Formula & Space group & Case & Functional & Result & experimental value \\
\hline
alpha-quartz GeO2 & P3221 & - & PET-OMat-S (machine-learned potential) & bulk modulus 38 GPa & bulk modulus 39.2 GPa (single crystal, high-pressure single-crystal X-ray diffraction) \\
cubic TaPbO3 & Pm-3m, No. 221 & at 20 gigapascals & DFT (PBE) & calculated band gap 0.00 eV & - \\
monoclinic Pt2NbSe4Te2 & C2/m, No. 12 & - & DFT (PBEsol) & mean distance from the Nb site to its 6 nearest neighbours 2.651 Å & - \\
monoclinic Zn3MgO4 & Cm, No. 8 & +1.5% (001) biaxial strain & CHGNet 0.3.0+D3(BJ) (machine-learned potential) & energy relative to the unstrained cell 2.279 meV/atom; mean in-plane stress, positive in tension 1.963 GPa & - \\
O3-NaCoO2 & R-3m & - & GW (G₀W₀@PBE) & calculated smallest direct gap 1.765 eV & - \\
tetragonal WHfO5 & I4mm, No. 107 & - & DFT (PBE) & energy of formation -2.58 eV per atom & - \\
cubic Si4GeC3 & P-43m, No. 215 & - & DFT (PBE) & volume 12.9 Å³ per atom & - \\
orthorhombic Ga4PAs2Sb & Pmm2, No. 25 & - & GFN1-xTB (tight binding) & volume 24.7 Å³ per atom & - \\
orthorhombic Na5CsS6 & Amm2, No. 38 & - & DFT (PBE) & calculated smallest direct gap 1.738 eV & - \\
tetragonal Bi2OS2 & P4/nmm, No. 129 & - & PBEsol+D3 & calculated smallest direct gap 0.792 eV & band gap 0.99 eV (tetragonal layered, CeOBiS2 type, powder, diffuse reflectance) \\
rhombohedral PbSnPBi & R3m, No. 160 & - & r2SCAN+rVV10 & density of states within about 0.2 eV of the Fermi level 0.386 states/eV per atom & - \\
tetragonal In2CuLiSe4 & I-4, No. 82 & (001) biaxial strain, ε∥ = -1.5%, ε⊥ = 0 & PET-OMat-S (machine-learned potential) & energy relative to the unstrained cell 3.284 meV/atom; mean in-plane stress, positive in tension -1.394 GPa & - \\